Computed values

In$_2$PAs in No. 216 by HSE => calculated band gap 0.85 eV
ZrCr$_4$In$_8$ in No. 42 by GGA-PBE => maximum local spin moment 3.140 μB
Mg2SnSiO6 in R3 by rigid-ion Morse (force field) => polycrystalline shear modulus in the Voigt-Reuss-Hill approximation 74.30 GPa, modulus of elasticity (Hill average) 193.5 GPa, second-order elastic constant C$_{11}$ 328.6 GPa, second-order elastic constant C$_{12}$ 140.4 GPa, second-order elastic constant C$_{13}$ 76.70 GPa, second-order elastic constant C$_{33}$ 252.7 GPa
PbSiGe2 in Pmm2, +4.5% uniaxial strain along [100], other dimensions held by LAK => E$_{strained}$ − E$_{unstrained}$ 16.81 meV per atom, stress along the uniaxial loading direction (positive for tension) 4.112 GPa
NaSc₂AgO₄ in C2/m by WC => electron effective mass m* 0.46 m₀
stannite-type copper iron tin selenide by AM05 => density of electronic states g(E) within roughly 0.4 eV on either side of the Fermi level 0.431 states/eV per atom, maximum local spin moment 3.127 μB
ZrN in P63/mmc, on the lattice of TaN by r²SCAN => average nearest-neighbor distance ⟨d$_{NN}$⟩ 2.235 Å, avg. NN distance at the Zr site (6 neighbors) 2.235 Å
Zr$_3$CN$_2$ in No. 12 by GGA-PBEsol => calculated band gap 0.00 eV
Cs2PbF6 in Fm-3m, at 2 GPa by HSE06@PBE => calculated band gap 5.75 eV
Ti$_2$I$_3$Br$_3$ in No. 6 by PBE+D3(BJ) => magnetic moment per atom 0.04 μ_B/atom
AsTe in No. 216 by GGA-PBE => density of electronic states g(E) within roughly 0.2 eV on either side of the Fermi level 0.749 states/eV per atom, avg. Fermi velocity v$_F$ 6.597 10⁵ m/s, energy relative to the rock-salt phase 308.4 meV per atom
Al$_2$GaP$_2$As in No. 156 by GW (G₀W₀@PBE) => calculated band gap 1.80 eV
ThP2 in P4/nmm, on the lattice of ThAs2 by GGA-PBEsol => density of electronic states g(E) within roughly 0.2 eV on either side of the Fermi level 0.403 states/eV per atom
manganese(II) chromate, 2D sheet, keeping the FeCrO$_4$ lattice by WC => density of electronic states g(E) within roughly 0.2 eV on either side of the Fermi level 0.425 states/eV per atom, degree of spin polarisation around E$_F$ 100 %
Mg$_5$Zn$_2$O$_7$ in No. 12, (100) plane strained biaxially by +3%, remaining dimensions unchanged by GGA-PBE (remark: doubtful) => hole effective mass m$_h$* harmonically averaged over directions 1.459 m₀
InGaN$_2$ in No. 8, +1.8% [100]/[010] shear strain by GGA-PBEsol => hole effective mass m$_h$* harmonically averaged over directions 0.174 m₀, E$_{strained}$ − E$_{unstrained}$ 0.903 meV per atom, tangential stress 1.209 GPa
MoReS$_4$, 2D sheet, isotropic in-plane strain of +0.8% by GGA-PBE => workfunction 4.44 eV
In5P2Sb3 in Imm2, -1% uniaxial strain along [010] by r²SCAN => E$_{strained}$ − E$_{unstrained}$ 0.733 meV per atom, stress along the uniaxial loading direction (positive for tension) -0.742 GPa
Be$_3$ZnSe$_4$ in No. 156 by GGA-PBEsol => V/N 18.3 A^3/atom
ScGaAl$_2$N$_4$ in No. 6, under biaxial strain of +3% in the (010) plane by revPBE (remark: doubtful) => hole effective mass m$_h$* harmonically averaged over directions 1.344 m₀
Mg$_3$Zn$_2$O$_5$ in No. 12, under biaxial strain of +1.6% in the (001) plane by GGA-PBE => electron effective mass m* 0.27 m₀
FePt2Ni in Pmmm, +1.2% uniaxial strain along [001] by MACE-MPA-0 (machine-learned potential) => E$_{strained}$ − E$_{unstrained}$ 1.430 meV per atom, stress along the uniaxial loading direction (positive for tension) 2.705 GPa
ZrSi$_2$O$_6$ in No. 5, -2% axial strain in the [100] direction by GGA-PBE => V/N 16.2 A^3/atom
Ga5P2As2Sb in I-4m2, +3.6% biaxial strain in the (001) plane by GFN1-xTB (tight binding) => V/N 25.1 A^3/atom
HfTa2NbC4 in I4/mmm, +2.25% biaxial strain in the (110) plane by PET-MAD-S 1.6 (machine-learned potential) => V/N 11.7 A^3/atom
In$_6$GaP$_5$As$_2$ in No. 107, under biaxial strain of +1.6% in the (001) plane by PET-OMat-S (machine-learned potential) => V/N 22.4 A^3/atom
MgI2, sheet, +1.6% uniaxial strain in its plane, at right angles to a shortest lattice vector, other dimensions held by GGA-PBEsol => E$_{vac}$ − E$_{VBM}$ 6.41 eV
TlMnHfF7 in Cmcm by PBE+U => ΔE$_f$ -3.44 eV atom⁻¹
Be$_2$HfCo in No. 225 by MACE-MPA-0 (machine-learned potential) => V/N 12.0 A^3/atom
CaBe2Sb2 in P-3m1 by PET-OMAD-S (machine-learned potential) (remark: without LO-TO splitting) => highest phonon wavenumber at q = 0 (without LO–TO splitting) 402 1/cm
beta-quartz silicon dioxide, pressure: 9 GPa by HSE => calculated smallest direct gap 7.755 eV; vs experiment: SiO2 (P42/mnm) at ambient pressure: optical gap 8.75 eV (single crystal, 290 K, optical absorption threshold)
Ti$_4$Cr$_2$AlSn in No. 166, keeping the Ti$_4$Mo$_2$AlSn lattice by r²SCAN (remark: doubtful) => density of electronic states g(E) within roughly 0.2 eV on either side of the Fermi level 0.475 states/eV per atom